DFT results

PBEsol run on NpNi2Ge2 (space group I4/mmm), (100) surface, 4.0 Å film (remark: not the ground state) finished: surface energy = 1.58 J m-2
r2SCAN run on chalcopyrite MgGeP2, silver atom occupying a magnesium lattice site, 10% Ag finished: cell parameter a = 5.777 Å, lattice parameter c = 10.52 Å, avg. dopant–NN distance (4 neighbors) = 2.495 Å, lattice volume change on a per-atom basis = -0.464 %
HSE06 run on Ti3Pt2Si3 (space group Cmcm, #63), tantalum atom occupying a titanium lattice site (15-fold site), 1 in 18 finished: substitutional energy = 0.41 eV
LDA run on LiScI4 (space group C2/m, #12), isolated sheet, 1 layer finished: CBM depth below vacuum = 4.85 eV
HISS run on Cs2TeI4 (space group I4/mmm), (101) surface, 12.9 Å film finished: CBM depth below vacuum = 2.97 eV
PBEsol+D3 run on BaLaAuTe3 (space group Cmcm, #63), neutral lanthanum-on-gold antisite defect, 36-atom cell, from the pure elements (remark: doubtful: it includes the strain energy of another functional's geometry) finished: formation energy E_f = -0.04 eV
BLYP run on Mg2Ni4C (space group I41/amd), (001) surface, 5.6 Å film (remark: doubtful: it includes the strain energy of another functional's geometry) finished: surface energy = 1.17 J m-2
PBEsol run on In3Al2P3Sb2 (space group R3m, #160), (11-20) slab, 4.2 Å film finished: CBM depth below vacuum = 3.78 eV
PBEsol run on TmCrO4 (space group I4_1/amd, #141), (110) slab, 5.0 Å film finished: work function Φ = 4.96 eV
N12 run on ZrNi5Al4 (space group P4/mmm, #123), (110) slab, 6.1 Å film (remark: doubtful: it includes the strain energy of another functional's geometry) finished: surface energy = 1.90 J m-2
PBEsol run on Ag2CuSnSe4 (space group I-4) finished: average volume per atom = 24.7 A^3/atom
optB86b-vdW run on post-perovskite CaSnO3, (110) slab, 12.0 Å film finished: E_vac − E_VBM = 5.77 eV; vs experiment: CaSnO3 (Pnma): ionisation energy 8.305 eV (film, 12 nm, in situ UPS)
r2SCAN run on Sc8As3Se4 (space group C2/m) finished: near-Fermi-level density of states (DOS, window half-width ≈ 0.4 eV) = 0.469 states/eV per atom
HSE06 run on M-GdNbO4, rhenium atom occupying a niobium lattice site, 25% Re (remark: doubtful) finished: theoretical maximum bandgap in the neighbourhood of the Fermi energy = 2.272 eV; vs experiment: GdNbO4 (C2/c): optical gap 4.93 eV (from a fit that allows for excitons, at an unstated temperature, by diffuse reflectance, on a powder)
PBEsol+SOC run on YMn2PN (space group Cmcm, #63) finished: near-Fermi-level density of states (DOS, window half-width ≈ 0.2 eV) = 0.872 states/eV per atom, maximum local spin moment = 1.620 μ_B, largest magnitude of the atomic orbital moment μL = 0.016 μ_B
r2SCAN+D3(BJ) run on Cs3Ag3P2 (space group R-3m, #166) (remark: doubtful: it includes the strain energy of another functional's geometry) finished: formation energy per atom = -0.39 eV atom⁻¹